Computed values

formula	symmetry	system	theory	computed min. direct gap [eV]	experiment
Te₂Ta₂O₉	Fdd2, no. 43	in the Te₂V₂O₉ lattice	PBE	3.017	-
SrHfO3	P4/mbm	-	HSE06@PBE	5.705	SrHfO3 (Pnma): band gap = 6.1 eV (film, spectroscopic ellipsometry)
ZrGe₃O₈	Pmmm, no. 47	-	PBEsol	0.842	-
InAlN₂	P3m1, no. 156	-	PBE0	2.784	Al0.5In0.5N (alloy, wurtzite, P63mc): optical gap = 2.56 eV (film, sputtered on sapphire, degenerate n-type 10^20-10^21 cm-3, Burstein-Moss shifted)
YSi2TaO8	I-4m2	-	LDA	3.560	-
TlSbI₄	Cmmm, no. 65	-	PBEsol	0.627	-
ZrGeSiO₆	P2, no. 3	at 5 gigapascals	HSE06@PBE	6.519	-
In2Ga2PAs3	R3m	-	B3LYP	0.836	-
GaB₃N₂As₂	Pmm2, no. 25	at 2 gigapascals	rev-vdW-DF2	0.819	-
Cd₂TiSnO₆	R3, no. 146	under biaxial strain of +1% in the (0001) plane	HSE06	3.853	-
SrMgSe₂	R3̄m, no. 166	under biaxial strain of +1.5% in the (0001) plane	GW (G0W0 from PBE)	3.389	-
HfSi₃C₄	P3m1, no. 156	at 5 gigapascals	PBE	1.271	-
Zn₂SnTe₃	P3m1, no. 156	in the Zn₂GeTe₃ lattice	rev-vdW-DF2	0.984	-
La2Sn2O7	Fd-3m	-	r²SCAN	3.536	optical gap = 3.93 eV (cubic, hydrothermal powder, 13 nm crystallites, from absorption edge, UV-vis diffuse reflectance)
Ge₃SiO₈	C2/m, no. 12	-	HSE06@PBE	4.290	-
SrTiO₃	Amm2, no. 38	under biaxial strain of -1% in the (010) plane	PBE	2.502	unstrained SrTiO3 (cubic perovskite): smallest direct gap = 3.75 eV (298 K, Gamma-Gamma)